{"formula": "wurtzite-stannite CdCu2GeSe4", "case": "Te_Se center (site 3 of 3), substitution level 1/16", "xc": "hybrid DFT (HSE06)", "remark": "doubtful", "computed largest Eg near the Fermi energy [eV]": 0.959, "experiment": "undoped CdCu2GeSe4 (orthorhombic, Pmn21): band gap 1.2 eV"}
{"formula": "Li2MnTeO6", "sg": "C2", "case": "neutral Li interstitial, 30-atom cell", "xc": "RS-DDH", "remark": "doubtful", "computed largest Eg near the Fermi energy [eV]": 1.664}
{"formula": "Ba2SiSe4", "sg": "No. 40", "case": "neutral V_Si center, 28-atom simulation cell", "xc": "DFT (r2SCAN)", "computed largest Eg near the Fermi energy [eV]": 1.911, "computed HOMO-LUMO energy gap ΔEHL [eV]": 1.911}
{"formula": "chalcopyrite GaAgS2", "case": "In_Ga center, substitution level 1/8", "xc": "RS-DDH", "computed largest Eg near the Fermi energy [eV]": 2.205, "computed HOMO-LUMO energy gap ΔEHL [eV]": 2.205, "experiment": "undoped GaAgS2 (I-42d): band gap 2.73 eV (direct)"}
{"formula": "Al2Ga3P4Sb", "sg": "No. 8", "case": "Mg_Al center (next to 4 P), substitution level 1/6", "xc": "r2SCAN+SOC", "computed largest Eg near the Fermi energy [eV]": 1.023, "computed HOMO-LUMO energy gap ΔEHL [eV]": 0.000}
{"formula": "Hf3S5Te", "sg": "No. 157", "case": "neutral S_Te center, 54-atom simulation cell", "xc": "DD-RSH-CAM", "computed largest Eg near the Fermi energy [eV]": 1.615, "computed HOMO-LUMO energy gap ΔEHL [eV]": 1.615}
{"formula": "PdCs2H2", "sg": "No. 58", "case": "neutral V_Pd center, 30-atom simulation cell", "xc": "hybrid DFT (HSE06)", "computed largest Eg near the Fermi energy [eV]": 2.691, "computed HOMO-LUMO energy gap ΔEHL [eV]": 2.691}
{"formula": "SnZn2Se4", "sg": "No. 111", "case": "neutral Zn_Sn center, 28-atom simulation cell", "xc": "WC", "computed largest Eg near the Fermi energy [eV]": 0.599, "computed HOMO-LUMO energy gap ΔEHL [eV]": 0.000}
{"formula": "Hf3ZrS2Se6", "sg": "P3m1", "case": "P substituting for S (site 1 of 2), 1 in 8", "xc": "HSE06+D3(BJ)", "remark": "doubtful", "computed largest Eg near the Fermi energy [eV]": 0.847}
{"formula": "AlGa3As4", "sg": "No. 160", "xc": "hybrid DFT (HSE06)", "computed largest Eg near the Fermi energy [eV]": 1.544, "computed HOMO-LUMO energy gap ΔEHL [eV]": 1.544, "experiment": "Ga0.75Al0.25As (alloy, F-43m): band gap 1.81 eV (film, 300 K, direct, reflectivity)"}
{"formula": "SnS2", "sg": "No. 141", "case": "C_S center, substitution level 1/16", "xc": "DFT-PBEsol", "remark": "doubtful", "computed largest Eg near the Fermi energy [eV]": 0.385, "experiment": "SnS2 (P-3m1): band gap 2.1 eV (n-type)"}
{"formula": "Cd6S5Se", "sg": "No. 8", "case": "neutral V_S center (site 2 of 5), 36-atom simulation cell", "xc": "DFT (LDA)", "computed largest Eg near the Fermi energy [eV]": 1.347, "computed HOMO-LUMO energy gap ΔEHL [eV]": 1.347}
{"formula": "Pb7S5Se2", "sg": "No. 12", "xc": "hybrid DFT (HSE06)", "computed largest Eg near the Fermi energy [eV]": 0.850, "computed HOMO-LUMO energy gap ΔEHL [eV]": 0.850}
{"formula": "Sn3HfO8", "sg": "No. 71", "case": "neutral H_i center, 24-atom simulation cell", "xc": "hybrid DFT (HSE06)", "computed largest Eg near the Fermi energy [eV]": 3.312, "computed HOMO-LUMO energy gap ΔEHL [eV]": 0.000}
{"formula": "LuSi2TaO8", "sg": "I-4m2", "xc": "hybrid DFT (HSE06)", "computed largest Eg near the Fermi energy [eV]": 5.208, "computed HOMO-LUMO energy gap ΔEHL [eV]": 5.208}
{"formula": "NbTaAl2O8", "sg": "No. 5", "case": "neutral Ta_Al center (site 2 of 2), 24-atom simulation cell", "xc": "hybrid DFT (HSE06)", "computed largest Eg near the Fermi energy [eV]": 2.808, "computed HOMO-LUMO energy gap ΔEHL [eV]": 0.892, "cell spin magnetic moment [μ_B]": 2, "largest single-site spin moment (m_max) [μ_B]": 0.771}
{"formula": "Bi2CaRa2", "sg": "No. 9", "case": "Sr_Ra center (5-fold site), substitution level 1/12", "xc": "LC-ωPBE", "computed largest Eg near the Fermi energy [eV]": 5.008, "computed HOMO-LUMO energy gap ΔEHL [eV]": 5.008}
{"formula": "ZnTa2N4", "sg": "Fd-3m", "case": "S substituting for N, 1 in 32", "xc": "BEEF-vdW", "computed largest Eg near the Fermi energy [eV]": 0.823, "computed HOMO-LUMO energy gap ΔEHL [eV]": 0.000}
{"formula": "Mo3Ni2O8", "sg": "No. 186", "xc": "hybrid DFT (HSE06)", "computed largest Eg near the Fermi energy [eV]": 2.843, "computed HOMO-LUMO energy gap ΔEHL [eV]": 2.843, "largest single-site spin moment (m_max) [μ_B]": 1.746, "experiment": "band gap 1.7 eV (polar hexagonal A2Mo3O8 (kamiokite type), single crystal, optical transmittance), ordered moment 1.47 μB (hexagonal, polar honeycomb M2Mo3O8 type, single crystal, for Ni, 2 K, single-crystal neutron diffraction)"}
{"formula": "ZrMgNa2Se4", "sg": "No. 10", "case": "neutral V_Mg center, 32-atom simulation cell", "xc": "hybrid DFT (HSE06)", "computed largest Eg near the Fermi energy [eV]": 1.422, "computed HOMO-LUMO energy gap ΔEHL [eV]": 0.000, "cell spin magnetic moment [μ_B]": 0.000, "largest single-site spin moment (m_max) [μ_B]": 0.000}
{"formula": "LaBSiO5 stillwellite", "sg": "No. 144", "case": "neutral V_O center (site 3 of 5), 24-atom simulation cell", "xc": "DD-RSH-CAM", "computed largest Eg near the Fermi energy [eV]": 6.658, "computed HOMO-LUMO energy gap ΔEHL [eV]": 6.658}
{"formula": "Ag2CdSiSe3Te", "sg": "Cm", "case": "Hg substituting for Cd, 1 in 4", "xc": "PBE0+SOC", "computed largest Eg near the Fermi energy [eV]": 1.715, "computed HOMO-LUMO energy gap ΔEHL [eV]": 1.715}
{"formula": "monoclinic Ga2S3", "sg": "No. 9", "case": "I_S center (site 2 of 3), substitution level 1/18", "xc": "hybrid DFT (HSE06)", "computed largest Eg near the Fermi energy [eV]": 2.171, "computed HOMO-LUMO energy gap ΔEHL [eV]": 0.000, "experiment": "undoped Ga2S3 (monoclinic, Cc): band gap 3.05 eV (single crystal, 300 K, thermoreflectance)"}
{"formula": "Sn2ZrHf2S10", "sg": "No. 8", "case": "neutral V_S center (site 3 of 10), 30-atom simulation cell", "xc": "r2SCAN50+SOC", "computed largest Eg near the Fermi energy [eV]": 1.794, "computed HOMO-LUMO energy gap ΔEHL [eV]": 1.424}
{"formula": "Zn2CdO3", "sg": "No. 4", "case": "neutral O_i center, 24-atom simulation cell", "xc": "GW (G0W0 from PBEsol)", "computed largest Eg near the Fermi energy [eV]": 1.223, "computed HOMO-LUMO energy gap ΔEHL [eV]": 1.223}
{"formula": "ScInN2", "sg": "No. 26", "case": "neutral V_In center, 32-atom simulation cell", "xc": "DFT-PBEsol", "computed largest Eg near the Fermi energy [eV]": 1.254, "computed HOMO-LUMO energy gap ΔEHL [eV]": 0.141}
{"formula": "GaIn2PAs2", "sg": "No. 6", "case": "neutral P_As center (site 1 of 4), 24-atom simulation cell", "xc": "GW (G0W0 from r2SCAN)", "computed largest Eg near the Fermi energy [eV]": 0.685, "computed HOMO-LUMO energy gap ΔEHL [eV]": 0.685}
{"formula": "CuTa2O6", "sg": "Immm", "case": "Li substituting for Cu (site 2 of 2), 1 in 4", "xc": "LC-ωPBE", "remark": "doubtful", "computed largest Eg near the Fermi energy [eV]": 6.611, "experiment": "undoped CuTa2O6 (phase not stated): band gap 2.4 eV"}
{"formula": "cubic CsCdCl3", "sg": "Pm-3m", "case": "neutral H interstitial, 35-atom cell", "xc": "hybrid DFT (HSE06)", "computed largest Eg near the Fermi energy [eV]": 3.097, "computed HOMO-LUMO energy gap ΔEHL [eV]": 0.000, "experiment": "undoped CsCdCl3 (P63/mmc): optical gap 4.75 eV (optical absorption)"}
{"formula": "AlGaBAs3", "sg": "No. 8", "xc": "DFT (r2SCAN)", "computed largest Eg near the Fermi energy [eV]": 0.945, "computed HOMO-LUMO energy gap ΔEHL [eV]": 0.945}
{"formula": "AuI", "sg": "No. 70", "xc": "hybrid DFT (HSE06)", "computed largest Eg near the Fermi energy [eV]": 2.688, "computed HOMO-LUMO energy gap ΔEHL [eV]": 2.688}
{"formula": "Al3GaSb4", "sg": "No. 25", "case": "neutral Sb_Al center (site 2 of 2), 32-atom simulation cell", "xc": "DD-r2SCANH", "remark": "doubtful", "computed largest Eg near the Fermi energy [eV]": 0.483}